{"compound": "Cd2HgS3", "space_group": "Imm2", "method": "SevenNet-0 (machine-learned potential)", "shear modulus (Hill average) [GPa]": 9.88, "Young's modulus (Hill average) [GPa]": 27.77, "Poisson's ratio (Hill average)": 0.406, "longitudinal speed of sound in a polycrystal [km/s]": 3.388, "transverse speed of sound in a polycrystal [km/s]": 1.348, "elastic Debye temperature [K]": 152.4}
{"compound": "SrPbTi2O6", "space_group": "P4/mmm", "system": "P4/mmm chemical order, 33% hetero-pairs", "method": "DFT-PBEsol", "remark": "doubtful: the cell's symmetry or starting geometry may have kept it from a lower structure", "energy relative to the I-42m order [meV/atom]": 1.853}
{"compound": "Sr4AlNbO8", "space_group": "C2/m", "method": "hybrid DFT (HSE06)", "computed band gap [eV]": 3.77}
{"compound": "MgSnN2", "space_group": "R-3m", "method": "DFT-PBE", "lowest optical phonon at the zone centre (negative if imaginary) [cm⁻¹]": 69.22}
{"compound": "scheelite LaNbO4", "system": "+1% biaxial strain parallel to (001)", "method": "DFT-PBE", "lattice constant a [Å]": 5.487, "lattice constant c [Å]": 11.64, "density [g/cm³]": 5.609, "mean distance to the nearest neighbour [Å]": 1.985, "shortest distance from Nb to its first shell of neighbours [Å]": 1.878, "longest distance from Nb to its first shell of neighbours [Å]": 1.878, "experiment": "unstrained LaNbO4 (monoclinic, C2/c): density 5.906 g/cm³ (powder, X-ray density, XRD unit cell)"}
{"compound": "InGaSe2", "space_group": "P-6m2", "method": "PBE+D3", "energy of formation [eV/atom]": -0.58}
{"compound": "Ga3Al2N5", "space_group": "R3m", "system": "+0.75% biaxial strain parallel to (0001)", "method": "r2SCAN+rVV10", "hole mass (harmonic mean over directions) [m_e]": 0.568}
{"compound": "Pb2BiTaO6", "space_group": "P4/mmm", "system": "at 3 GPa", "method": "SevenNet-0 (machine-learned potential)", "volume [Å³/atom]": 15.3}
{"compound": "B2 TiCo", "space_group": "Pm-3m", "method": "DFT-PBE", "elastic constant C12 [GPa]": 117.9, "elastic constant C44 [GPa]": 66.91, "largest spin moment on one atom [μB]": 0.948, "Drude plasma energy (mean over directions) [eV]": 4.954, "resistivity times mean free path, ρλ (mean over directions) [10⁻¹⁶ Ω m²]": 8.161, "Poisson's ratio (Hill average)": 0.319, "experiment": "C12 129 GPa (rectangular parallelepiped resonance), C44 68 GPa (rectangular parallelepiped resonance)"}
{"compound": "Y2InGaO6", "space_group": "P-6m2", "system": "P = 12 GPa", "method": "DFT-PBEsol", "lattice constant a [Å]": 3.515, "lattice constant c [Å]": 11.52, "density [g/cm³]": 6.174, "mean distance to the nearest neighbour [Å]": 2.016, "shortest distance from Y to its first shell of neighbours [Å]": 2.225, "longest distance from Y to its first shell of neighbours [Å]": 2.242}
{"compound": "BaSrO2", "space_group": "R-3m", "method": "DFT (LDA)", "volume [Å³/atom]": 18.4}
{"compound": "PdPt3", "space_group": "Pmmm", "method": "DFT-PBEsol", "volume [Å³/atom]": 14.9}